Computed values

Within r2SCAN meta-GGA, BeHfSi (space group No. 194) is found to have a slope of ω(P) for the highest-energy phonon of 5.4 cm-1/GPa, a Gruneisen parameter of the highest phonon mode of 1.20, a min. Grüneisen γ (modes ≥ 50 cm-1) of 1.12 and a bulk modulus (K) of 152 GPa.
Within r2SCAN meta-GGA, Hf5Sn4 (space group P63/mcm) is found to have a slope of ω(P) for the highest-energy phonon of 3.1 cm-1/GPa, a Gruneisen parameter of the highest phonon mode of 1.60, a min. Grüneisen γ (modes ≥ 50 cm-1) of 1.0 and a bulk modulus (K) of 119 GPa.
Within r2SCAN meta-GGA, VBO4 (space group No. 82) is found to have a slope of ω(P) for the highest-energy phonon of -15.5 cm-1/GPa, a Gruneisen parameter of the highest phonon mode of -0.25, a min. Grüneisen γ (modes ≥ 50 cm-1) of -0.25 and a bulk modulus (K) of 17 GPa.
Ba2PdO3 (space group Immm) was studied in r2SCAN meta-GGA, where its slope of ω(P) for the highest-energy phonon equals 11.4 cm-1/GPa, its Gruneisen parameter of the highest phonon mode equals 2.15, its min. Grüneisen γ (modes ≥ 50 cm-1) equals 1.01 and its bulk modulus (K) equals 95 GPa.
Within r2SCAN+rVV10, AgZn2AlTe4 (space group I-42m) is found to have a slope of ω(P) for the highest-energy phonon of 8.1 cm-1/GPa, a Gruneisen parameter of the highest phonon mode of 1.32, a min. Grüneisen γ (modes ≥ 50 cm-1) of -0.6 and a bulk modulus (K) of 51 GPa.
ZnCa (space group No. 63) was studied in r2SCAN meta-GGA, where its slope of ω(P) for the highest-energy phonon equals 7.6 cm-1/GPa, its Gruneisen parameter of the highest phonon mode equals 1.41, its min. Grüneisen γ (modes ≥ 50 cm-1) equals 0.8 and its bulk modulus (K) equals 34 GPa.
Dy4Ba3O9 (space group No. 155) was studied in r2SCAN meta-GGA, where its slope of ω(P) for the highest-energy phonon equals 8.0 cm-1/GPa, its Gruneisen parameter of the highest phonon mode equals 1.34, its min. Grüneisen γ (modes ≥ 50 cm-1) equals 0.44 and its bulk modulus (K) equals 113 GPa.
AuMg3 (space group No. 165) was studied in r2SCAN meta-GGA, where its slope of ω(P) for the highest-energy phonon equals 7.7 cm-1/GPa, its Gruneisen parameter of the highest phonon mode equals 1.55, its min. Grüneisen γ (modes ≥ 50 cm-1) equals 0.8 and its bulk modulus (K) equals 64 GPa.
Within r2SCAN meta-GGA, HfCaN2 (space group No. 166) is found to have a slope of ω(P) for the highest-energy phonon of 3.7 cm-1/GPa, a Gruneisen parameter of the highest phonon mode of 1.06, a min. Grüneisen γ (modes ≥ 50 cm-1) of 0.84 and a bulk modulus (K) of 181 GPa.
Within r2SCAN meta-GGA, Sn2Co (space group No. 140) is found to have a slope of ω(P) for the highest-energy phonon of 5.2 cm-1/GPa, a Gruneisen parameter of the highest phonon mode of 2.41, a min. Grüneisen γ (modes ≥ 50 cm-1) of 1.4 and a bulk modulus (K) of 105 GPa.
YAlGeO5 (space group Pbam) was studied in r2SCAN meta-GGA, where its slope of ω(P) for the highest-energy phonon equals 6.1 cm-1/GPa, its Gruneisen parameter of the highest phonon mode equals 1.34, its min. Grüneisen γ (modes ≥ 50 cm-1) equals 0.28 and its bulk modulus (K) equals 196 GPa.
Within r2SCAN+rVV10, Ag2GaAlSe4 (space group I-4) is found to have a slope of ω(P) for the highest-energy phonon of 7.9 cm-1/GPa, a Gruneisen parameter of the highest phonon mode of 1.37, a min. Grüneisen γ (modes ≥ 50 cm-1) of 0.1 and a bulk modulus (K) of 61 GPa.
Within r2SCAN meta-GGA, Be2PN3 (space group Cmc21) is found to have a slope of ω(P) for the highest-energy phonon of 4.2 cm-1/GPa, a Gruneisen parameter of the highest phonon mode of 0.94, a min. Grüneisen γ (modes ≥ 50 cm-1) of 0.1 and a bulk modulus (K) of 231 GPa.
Within r2SCAN meta-GGA, GaTiFe2 (space group No. 225) (remark: In frozen waves, with the same functional and other k-points, the mode nearest to the one at 117 cm⁻¹ lies at 128, so that frequency is doubtful) is found to have a slope of ω(P) for the highest-energy phonon of 2.8 cm-1/GPa, a Gruneisen parameter of the highest phonon mode of 1.19, a min. Grüneisen γ (modes ≥ 50 cm-1) of 1.19 and a bulk modulus (K) of 119 GPa.
cubic GaLaO3 was studied in r2SCAN meta-GGA, where its slope of ω(P) for the highest-energy phonon equals 6.5 cm-1/GPa, its Gruneisen parameter of the highest phonon mode equals 1.98, its min. Grüneisen γ (modes ≥ 50 cm-1) equals 1.17 and its bulk modulus (K) equals 200 GPa. As measured, GaLaO3 (Pnma) has a bulk modulus of 172 GPa (isothermal equation of state from diffraction to 2.2 GPa).
SnAl2O5 (space group No. 63) was studied in r2SCAN meta-GGA, where its slope of ω(P) for the highest-energy phonon equals 6.2 cm-1/GPa, its Gruneisen parameter of the highest phonon mode equals 1.31, its min. Grüneisen γ (modes ≥ 50 cm-1) equals -2.18 and its bulk modulus (K) equals 186 GPa.
Within r2SCAN meta-GGA, LuSF (space group No. 166) is found to have a slope of ω(P) for the highest-energy phonon of 3.4 cm-1/GPa, a Gruneisen parameter of the highest phonon mode of 0.64, a min. Grüneisen γ (modes ≥ 50 cm-1) of 0.64 and a bulk modulus (K) of 90 GPa.
RuNbSb half-Heusler was studied in r2SCAN meta-GGA, where its slope of ω(P) for the highest-energy phonon equals 2.5 cm-1/GPa, its Gruneisen parameter of the highest phonon mode equals 2.00, its min. Grüneisen γ (modes ≥ 50 cm-1) equals 2.0 and its bulk modulus (K) equals 182 GPa.
RhV (space group No. 65) was studied in r2SCAN meta-GGA, where its slope of ω(P) for the highest-energy phonon equals 3.0 cm-1/GPa, its Gruneisen parameter of the highest phonon mode equals 2.38, its min. Grüneisen γ (modes ≥ 50 cm-1) equals 1.8 and its bulk modulus (K) equals 223 GPa.
Within r2SCAN meta-GGA, Cu2AgF6 (space group No. 12) is found to have a slope of ω(P) for the highest-energy phonon of 4.7 cm-1/GPa, a Gruneisen parameter of the highest phonon mode of 0.62, a min. Grüneisen γ (modes ≥ 50 cm-1) of -1.0 and a bulk modulus (K) of 62 GPa.
Within r2SCAN meta-GGA, ThB4O8 (space group No. 15) is found to have a slope of ω(P) for the highest-energy phonon of 3.9 cm-1/GPa, a Gruneisen parameter of the highest phonon mode of 0.55, a min. Grüneisen γ (modes ≥ 50 cm-1) of 0.23 and a bulk modulus (K) of 166 GPa.
Within r2SCAN meta-GGA, La4O4Se3 (space group Amm2) is found to have a slope of ω(P) for the highest-energy phonon of 5.7 cm-1/GPa, a Gruneisen parameter of the highest phonon mode of 0.97, a min. Grüneisen γ (modes ≥ 50 cm-1) of 0.2 and a bulk modulus (K) of 80 GPa.
Within r2SCAN meta-GGA, Co2Ge (space group No. 62) is found to have a slope of ω(P) for the highest-energy phonon of 2.9 cm-1/GPa, a Gruneisen parameter of the highest phonon mode of 1.83, a min. Grüneisen γ (modes ≥ 50 cm-1) of 1.4 and a bulk modulus (K) of 197 GPa.
Within r2SCAN meta-GGA, Cu2CdSiSe4 (space group Pmn21) is found to have a slope of ω(P) for the highest-energy phonon of 6.7 cm-1/GPa, a Gruneisen parameter of the highest phonon mode of 1.07, a min. Grüneisen γ (modes ≥ 50 cm-1) of -0.4 and a bulk modulus (K) of 66 GPa.
CuPt-ordered AlGaAs2 (space group No. 160) was studied in r2SCAN meta-GGA, where its slope of ω(P) for the highest-energy phonon equals 5.8 cm-1/GPa, its Gruneisen parameter of the highest phonon mode equals 1.17, its min. Grüneisen γ (modes ≥ 50 cm-1) equals -1.1 and its bulk modulus (K) equals 74 GPa.
In2Ba4Te2S5 (space group No. 127) was studied in r2SCAN+rVV10, where its slope of ω(P) for the highest-energy phonon equals 6.6 cm-1/GPa, its Gruneisen parameter of the highest phonon mode equals 0.72, its min. Grüneisen γ (modes ≥ 50 cm-1) equals 0.2 and its bulk modulus (K) equals 38 GPa.
Within r2SCAN meta-GGA, CaIr2O6 (space group P-31m) is found to have a slope of ω(P) for the highest-energy phonon of 4.8 cm-1/GPa, a Gruneisen parameter of the highest phonon mode of 0.70, a min. Grüneisen γ (modes ≥ 50 cm-1) of -0.96 and a bulk modulus (K) of 97 GPa.
CuSO4 (space group No. 62) was studied in r2SCAN meta-GGA, where its slope of ω(P) for the highest-energy phonon equals -1.1 cm-1/GPa, its Gruneisen parameter of the highest phonon mode equals -0.06, its min. Grüneisen γ (modes ≥ 50 cm-1) equals -0.1 and its bulk modulus (K) equals 66 GPa.
Within r2SCAN meta-GGA, Re3As7 (space group No. 229) is found to have a slope of ω(P) for the highest-energy phonon of 2.5 cm-1/GPa, a Gruneisen parameter of the highest phonon mode of 1.60, a min. Grüneisen γ (modes ≥ 50 cm-1) of 0.1 and a bulk modulus (K) of 172 GPa.
Within r2SCAN meta-GGA, DyCuCd (space group P-62m) is found to have a slope of ω(P) for the highest-energy phonon of 4.7 cm-1/GPa, a Gruneisen parameter of the highest phonon mode of 2.07, a min. Grüneisen γ (modes ≥ 50 cm-1) of 1.3 and a bulk modulus (K) of 80 GPa.
Within r2SCAN meta-GGA, ZrSiS (space group No. 129) is found to have a slope of ω(P) for the highest-energy phonon of 3.5 cm-1/GPa, a Gruneisen parameter of the highest phonon mode of 1.32, a min. Grüneisen γ (modes ≥ 50 cm-1) of 0.82 and a bulk modulus (K) of 131 GPa. In experiments on it, the bulk modulus is 141 GPa (tetragonal PbFCl-type, high-pressure synchrotron XRD).
LaPtGe (space group I41md) was studied in r2SCAN meta-GGA, where its slope of ω(P) for the highest-energy phonon equals 4.3 cm-1/GPa, its Gruneisen parameter of the highest phonon mode equals 2.04, its min. Grüneisen γ (modes ≥ 50 cm-1) equals 1.4 and its bulk modulus (K) equals 107 GPa. In experiments on it, the bulk modulus is 144 GPa (tetragonal, non-centrosymmetric ordered alpha-ThSi2 type, 300 K, high-pressure synchrotron powder XRD).